First-principles data

MnCoSi4 [P4/mmm], on the lattice of MnOsSi4
functional: DFT-HSE06
remark: without LO-TO splitting
ω_max(Γ): 484 1/cm

ordered Cd₀.₂₅Hg₀.₂₅Zn₀.₅Se [Cm, No. 8], -2% [100] uniaxial strain
functional: DFT-HSE06
remark: without LO-TO splitting
ω_max(Γ): 205 1/cm

high-pressure clinoenstatite (MgSiO3) [C2/c], -2.25% biaxial strain in the (001) plane, other dimensions held
functional: rigid-ion Morse (force field)
remark: without LO-TO splitting
ω_max(Γ): 1022 1/cm
expt.: unstrained MgSiO3 (R-3): highest zone-centre phonon 802 cm⁻¹ (powder, 293 K, Raman spectroscopy)

ScPtPdIn [F4̄3m, No. 216], -3.6% (111) biaxial strain, out-of-plane dimension fixed
functional: DFT-HSE06
remark: without LO-TO splitting
ω_max(Γ): 258 1/cm

Cs2Ge2O3 [R-3m]
functional: DFT (LDA)
remark: without LO-TO splitting
ω_max(Γ): 648 1/cm

cubic MnZrF6 [Fm-3m], -0.5% biaxial strain in the (001) plane
functional: DFT-HSE06
remark: without LO-TO splitting
ω_max(Γ): 650 1/cm

Sn₃SSe₂Te₃ [P3m1, No. 156], in the unit cell of Pt₃SSe₂Te₃
functional: rVV10
remark: without LO-TO splitting
ω_max(Γ): 256 1/cm

ordered Sn₀.₂Ge₀.₈ [R3m, No. 160], +1.6% strain along the [0001] axis, no transverse cell relaxation
functional: DFT-r2SCAN
remark: without LO-TO splitting
ω_max(Γ): 274 1/cm